r²SCAN predicts that Fe5Al6 in I4/mmm has an incompressibility of 123 GPa.
G0W0 from r2SCAN (with r2SCAN's spin-orbit coupling added) gives BaZr(BO₃)₂ in R3̄c a theoretical spin-orbit-corrected G0W0 minimum direct gap of 7.27 eV and a theoretical difference between the direct and fundamental band gaps (G0W0+SOC) of 0.00 eV.
r²SCAN gives the (012) face of Fe₄O₅ in Cmcm a work function φ of 4.62 eV.
r²SCAN predicts that InS in Pnnm has an incompressibility of 27 GPa.
HSE predicts that Na₃PdIn₃O₈ in R3̄m has a theoretical direct band gap of 3.75 eV.
r2SCAN+rVV10 predicts that chalcopyrite MgSiP₂ has a magnetic moment of 0.00 μ_B/atom.
r2SCAN+rVV10, harmonic predicts that KBaBO₃ in C2/m has a min. optical phonon freq. at Γ (DFT-r2SCAN, neg. if imag.) of 73 cm^-1, an ω_max(Γ) (r2SCAN, no LO-TO splitting) of 1250 cm^-1, a min. cell-doubling phonon freq. (r2SCAN, imaginary as negative) of 18 cm^-1, a most negative vibrational frequency with the r2SCAN meta-GGA (0 if all frequencies are real) of 0 cm^-1, an upper limit of the r2SCAN phonon spectrum of 1323 cm^-1 and a mean vibrational frequency from the r²SCAN functional of 402 cm^-1.
r²SCAN gives K₂TiS₃ in C2/c a shear modulus μ of 12 GPa and a Young's modulus of 32 GPa.
r²SCAN gives spinel CoGa₂O₄ a ρ of 6.01 g/cm^3, an energy relative to the most stable decomposition products of -9 meV/atom and a crystal binding energy relative to isolated atoms of 4.95 eV per atom.
HSE gives SrAl₂As₂O₇ in R3̄ a theoretical direct band gap of 5.76 eV.
r²SCAN predicts that CoNi₄ in I4/mmm has a heat of formation of 0.00 eV per atom.
HSE predicts that PdIn₂ in Fm3̄m has a theoretical energy gap of 0.00 eV.
r2SCAN+rVV10 predicts that Cs3Li2Cl5 in Imm2 has a heat of formation of -2.26 eV per atom.
HSE gives cristobalite-type GeO₂ in P4₁2₁2 a theoretical energy gap of 5.45 eV. Experimentally, GeO2 (rutile, P42/mnm) has a band gap of 4.68 eV.
GW (G0W0 from r2SCAN) gives Sr₅Nb₄O₁₅ in P3̄c1 a theoretical energy gap of 4.86 eV. In the lab, it shows a band gap of 4.04 eV (powder, diffuse reflectance onset).
r²SCAN predicts that Cs₂Li₂GeO₄ in P1̄ has an average volume per atom of 16.7 A^3/atom. Experiment gives it a volume of 16.72 Å³/atom (diffraction).
r²SCAN predicts that Li₂Mo₃S₄ in P1 has a magnetic moment of 0.00 μ_B/atom.
r²SCAN predicts that Ca2PF in P2/m has a heat of formation of -2.27 eV per atom.
r²SCAN predicts that the (001) face of BaSi2-type SrGe₂ has a surface energy per unit area of 0.49 J m⁻².
HSE gives MgB₁₂C₂ in Imma a theoretical direct band gap of 3.11 eV.
r²SCAN gives K₂MgH₄ in I4/mmm a shear modulus μ of 19 GPa and a Young's modulus of 45 GPa.
r2SCAN+U predicts that Li₂MnWO₆ in R3 has a theoretical energy gap of 1.79 eV.
r²SCAN gives MnRhBe₂ in Fm3̄m a maximum local magnetic moment of 3.31 μB, a net magnetization of 0.92 T, an abs((N_↑ − N_↓)/(N_↑ + N_↓)) at E_F of 48 % and a FM stabilisation energy against the most favourable competing order of 49 meV per magnetic atom.
r2SCAN+rVV10 gives BaHo₂Te₄ in Pnma a heat of formation of -1.83 eV per atom.